compound & symmetry & system & lab value & method & remark & result \\
\hline
Ge$_{3}$Sn & P6$_{3}$mc & - & - & MS2 & doubtful: it includes the strain energy of another functional's geometry & formation energy per atom 0.1 eV atom⁻¹ \\
Nd$_{2}$CuO$_{4}$ & I4/mmm & uniaxial [100] strain of +4.5% & unstrained Nd2CuO4 (I4/mmm): volume 13.45 Å³/atom (20 K, diffraction) & PBEsol & - & atomic volume 13 Å³ per atom \\
Ti$_{2}$MnOs & Fm$\bar{3}$m & at 1.5 GPa & - & revPBE & - & magnetic moment 0.1 μ_B/atom \\
Al2NP & R3m & +1% uniaxial strain along [1-100] & - & HSE06 & - & calculated band gap 0.3 eV \\
orthorhombic CsPbBr$_{3}$ & - & ε$_{biax}$ = +1.2% in the (001) plane & - & PET-OMAD-S (machine-learned potential) & - & E(ε) − E(0) 0.819 meV/atom; average in-plane stress (tensile positive) 0.279 GPa \\
W$_{2}$MoSi$_{6}$ & Fmmm & uniaxial [010] strain of -0.8% & - & PBE & - & atomic volume 14 Å³ per atom \\
CuAl$_{3}$ & C2/m & - & - & LAK & - & formation energy per atom 0.0 eV atom⁻¹ \\
WAsBr & - & 2D sheet, ε$_{biax}$ = +0.5% in plane & - & PBEsol & - & E(ε) − E(0) 0.509 meV/atom; average in-plane stress σ$_{2D}$ (+ tensile, − compressive) 0.583 N/m \\
Co$_{3}$Fe & Pm$\bar{3}$m & - & - & PBE & - & density of electronic states g(E) within roughly 0.2 eV on either side of the Fermi level 1.019 states/eV per atom; mean Fermi velocity ⟨v$_{F}$⟩ 3.125 10⁵ m/s; spin polarization near the Fermi level -68.07 %; Voigt–Reuss–Hill shear modulus 86.91 GPa; E$_{VRH}$ 228.2 GPa; single-crystal elastic constant C11 265.9 GPa \\
Na$_{2}$Pd$_{3}$Ni$_{3}$Ge$_{4}$ & P6/mmm & uniaxial [0001] strain of -0.5% & - & PET-OMat-S (machine-learned potential) & - & atomic volume 17 Å³ per atom \\
Au$_{4}$SnSb & R3 & at 6 GPa & - & PBE & - & atomic volume 20 Å³ per atom \\
spinel Sn$_{3}$N$_{4}$ & Fd$\bar{3}$m & - & Vickers hardness 11 GPa (load 1 N) & PBE & - & Poisson's ratio (Voigt–Reuss–Hill average) 0.254; empirically estimated Vickers hardness 14.14 GPa; longitudinal wave velocity of the polycrystalline aggregate 6.295 km s⁻¹; transverse elastic wave velocity in the polycrystal 3.615 km s⁻¹; θ$_{D}$ from elastic constants 500.2 K \\
WSSe & - & 2D sheet & - & PBEsol & doubtful & E$_{vac}$ − E$_{F}$ 4.8 eV \\
SiSn & Cm & - & - & PBEsol & doubtful: it includes the strain energy of another functional's geometry & formation energy per atom 0.2 eV atom⁻¹ \\
Bi$_{4}$Se$_{3}$Te$_{3}$ & Pm & - & - & HSE06 & - & calculated band gap 1.1 eV \\
CsRbBr$_{2}$ & P4/mmm & - & - & AM05 & - & electron effective mass m* 0.33 m0 \\
Cd3ZnS4 & Cm & - & - & PBE & - & mean S-site bond distance (CN = 4) 2.513 Å \\
ordered ReO3-type FeZrF$_{6}$ & - & - & - & MS2 & - & magnetic moment 0.5 μ_B/atom \\
NbZr$_{3}$O$_{8}$ & R$\bar{3}$m & - & - & rSCAN & doubtful & density of electronic states g(E) within roughly 0.4 eV on either side of the Fermi level 0.319 states/eV per atom \\
HgZnSeTe & R3m & - & - & PBE & - & density of electronic states g(E) within roughly 0.2 eV on either side of the Fermi level 0.530 states/eV per atom; mean Fermi velocity ⟨v$_{F}$⟩ 5.026 10⁵ m/s \\
Fe$_{3}$Ni$_{3}$Se$_{8}$ & C2/m & - & - & LDA & - & magnetic moment 0.1 μ_B/atom \\
Cs$_{4}$SnS$_{4}$ & P$\bar{4}$3m & - & - & PW91 & doubtful & hole effective mass (harmonic mean over directions) 3.687 m0 \\
Sn$_{6}$GeSi$_{9}$ & R3m & uniaxial [11$\bar{2}$0] strain of -1.5% & - & PBE & - & atomic volume 26 Å³ per atom \\
RbC$_{8}$ & P6/mmm & ε$_{biax}$ = +2% in the (0001) plane, all other strains zero & - & PBEsol & doubtful & E(ε) − E(0) 20.02 meV/atom \\
AlB$_{2}$As$_{3}$ & Fmm2 & - & - & rev-vdW-DF2 & - & D$_{calc}$ 3.460 g/cm3; nearest-neighbor distance averaged over all atoms 2.023 Å; cell length a 3.577 Å; cell length c 19.09 Å; avg. 1NN shell distance (As site) 1.998 Å \\
Nb$_{3}$Cr$_{2}$N$_{5}$ & C2/m & - & - & PBE & - & density of electronic states g(E) within roughly 0.2 eV on either side of the Fermi level 0.475 states/eV per atom; spin polarization near the Fermi level 18.17 %; Voigt–Reuss–Hill shear modulus 126.0 GPa; E$_{VRH}$ 327.4 GPa; maximum spin magnetic moment on a single atom 2.175 Bohr magnetons; Poisson's ratio (Voigt–Reuss–Hill average) 0.299 \\
PbHfO$_{3}$ & Pm$\bar{3}$m & constrained to the PbTiO$_{3}$ lattice & unstrained PbHfO3 (perovskite, Pbam): band gap 3.4 eV (optical measurement) & PBE & - & calculated band gap 2.5 eV \\
3R-WS$_{2}$ & R3m & - & - & r²SCAN+D3(BJ) & - & electron effective mass m* 0.56 m0 \\
Li$_{2}$TaNbO$_{6}$ & R3 & applied [11$\bar{2}$0]–[0001] shear of +2.25% & - & PBEsol & - & nearest-neighbor distance averaged over all atoms 1.925 Å; shortest Nb–neighbor distance in the first coordination shell 1.886 Å; maximum distance from Nb to its first-shell neighbors 2.119 Å \\
VNbC$_{2}$ & P$\bar{6}$m2 & - & - & PET-OMat-S (machine-learned potential) & - & formation energy per atom -0.1 eV atom⁻¹ \\
MnFe$_{4}$Co$_{3}$ & Cmm2 & - & - & r²SCAN & - & magnetic moment 2.4 μ_B/atom \\
HgCdSSe & P3m1 & - & - & MACE-MPA-0 (machine-learned potential) & - & lowest optical phonon frequency at Γ (imaginary shown as negative) 28.66 1/cm \\